First-principles data

With DFT-PBE, we obtain for rock salt BaS ((111)-plane biaxial strain: -1.5%) a CBM effective mass of 0.42 m₀. With DFT (r2SCAN), we obtain for hexagonal NaInO2 (space group P6_3/mmc, #194) a CBM effective mass of 0.27 m₀. Calculations on zinc blende BAs ((001) biaxial strain, ε_∥ = +3%, ε_⊥ = 0) with SCAN yield a CBM effective mass of 0.30 m₀. Calculations on trigonal HfSiC2 (space group P3m1, #156) with DFT-PBEsol yield a CBM effective mass of 0.34 m₀. With DFT-PBEsol, we obtain for trigonal ordered Ga0.5Al0.5N (space group P3m1, #156) a CBM effective mass of 0.23 m₀. Calculations on β-SiC (uniaxially strained by -1% along [001]) with DFT-PBEsol (remark: doubtful: the result may have an error that comes from the set-up or the analysis) yield a CBM effective mass of 0.29 m₀. As measured, unstrained SiC (zincblende, F-43m) has an electron mass of 0.31 m_e. With DFT-PBEsol, we obtain for O3-NaCoO2 (space group R-3m, #166) ((0001)-plane biaxial strain: +1%) a CBM effective mass of 1.11 m₀. Calculations on tetragonal Ba2SeO (space group P4/mmm, #123) with DFT-PBE yield a CBM effective mass of 0.43 m₀. Calculations on zinc-blende CdSe (space group F-43m) with PW91 yield a CBM effective mass of 0.05 m₀. In experiments on CdSe (F-43m), the electron mass is 0.119 m_e (film, doped, 10.5 nm, 4.2 K, cyclotron resonance). Calculations on tetragonal B2NP (space group I-42d, #122) ((110) biaxial strain, ε_∥ = +1.5%, ε_⊥ = 0) with rVV10 yield a CBM effective mass of 0.36 m₀. With LAK, we obtain for trigonal CaAl2C2 (space group P-3m1, #164) a CBM effective mass of 0.41 m₀. Calculations on wurtzite CuCl with DFT-PBEsol yield a CBM effective mass of 0.21 m₀. Measurements on CuCl (phase not stated) find an electron mass of 0.43 m_e (weighted average over directions). Calculations on orthorhombic NaLi5S3 (space group Imm2, #44) with DFT-PBEsol (remark: doubtful) yield a CBM effective mass of 0.43 m₀. Calculations on wurtzite MgSe (space group P6_3mc, #186) ((0001)-plane biaxial strain: +2%) with GLLB-SC yield a CBM effective mass of 0.24 m₀. With DFT (LDA), we obtain for tetragonal Al2BP3 (space group I-4m2, #119) a CBM effective mass of 0.33 m₀. Calculations on zinc blende CdTe ((001)-plane biaxial strain: +1.5%) with mBJ yield a CBM effective mass of 0.14 m₀. As measured, unstrained CdTe (F-43m) has an electron mass of 0.11 m_e (density-of-states).